PBEsol predicts that CaZn2Al2 (Fmmm) has a DOS within ~0.4 eV of E_F of 0.354 states/eV per atom.

PBEsol predicts that rhombohedral TlScF6 (R-3, #148) has an ε_s of 8.3.

r²SCAN predicts that monoclinic CsRbK2Cd4As4 (C2/m, #12) (+2.4% uniaxial strain along [001]) has a mean atomic volume of 32.1 Å³/atom.

PBEsol gives TiMoNiAl (F-43m) a Debye temperature (elastic) of 414.1 K.

MS0 gives rhombohedral Zr2CO (R-3m, #166) a ΔH_f of -1.89 eV atom⁻¹.

HSE06 gives La2NiInC (P4/mmm) (remark: doubtful: a missing or small moment may come from starting with too little spin, or none) a DOS within ~0.2 eV of E_F of 0.666 states/eV per atom.

r²SCAN predicts that trigonal MgLaAgP2 (P3m1, #156) has a reciprocal of the direction-averaged inverse hole effective mass of 0.393 m_e, a G_H of 46.20 GPa, a VRH Young's modulus of 115.5 GPa, an elastic tensor component C11 of 145.0 GPa and an elastic tensor component C12 of 42.69 GPa.

HLE17 predicts that orthorhombic Zr3NiO (Cmcm, #63) (+0.75% biaxial strain in the (010) plane) has a DOS within ~0.2 eV of E_F of 0.742 states/eV per atom.

MACE-MPA-0+D3(BJ) (machine-learned potential) predicts that tetragonal CuAuAl2S4 (I-4, #82) has a ΔH_f of -0.76 eV atom⁻¹.

Experimentally, unstrained LaNbO4 (monoclinic fergusonite, C2/c) has a band gap of 4.35 eV (powder, UV-vis diffuse reflectance). evGW0@PBEsol gives tetragonal LaNbO4 (-3% uniaxial strain along [001]) a theoretical smallest direct gap of 6.437 eV.

r²SCAN predicts that monoclinic In3BAs3Sb (Pm, #6) has a ΔH_f of -0.01 eV atom⁻¹.

LDA predicts that rhombohedral BeHgZn2S4 (R3m, #160) has a reciprocal of the direction-averaged inverse hole effective mass of 0.422 m_e.

PBEsol predicts that cubic V3SnN (Pm-3m, #221) has a DOS within ~0.2 eV of E_F of 1.066 states/eV per atom, a G_H of 92.33 GPa, a VRH Young's modulus of 242.7 GPa, an elastic tensor component C11 of 367.9 GPa, an elastic tensor component C12 of 142.6 GPa and an elastic tensor component C44 of 80.80 GPa.

HSE06 gives hexagonal ScIrSi (P-62m, #189) a theoretical bandgap energy of 0.00 eV.

PBEsol+DMFT predicts that trigonal W2TiSiC4 (P3m1, #156) (-1% biaxial strain in the (0001) plane) has a maximum long-time d-shell magnetic moment in the paramagnetic phase of 0.086 μ_B, a largest equal-time local magnetic moment of any d shell of 1.479 μ_B and an effective mass enhancement of 1.016.

PET-OMAD-S (machine-learned potential) predicts that Sc6BCSn2 (Fm-3m) has a polycrystalline shear wave velocity of 4.058 km s⁻¹ and a Debye temperature (elastic) of 501.0 K.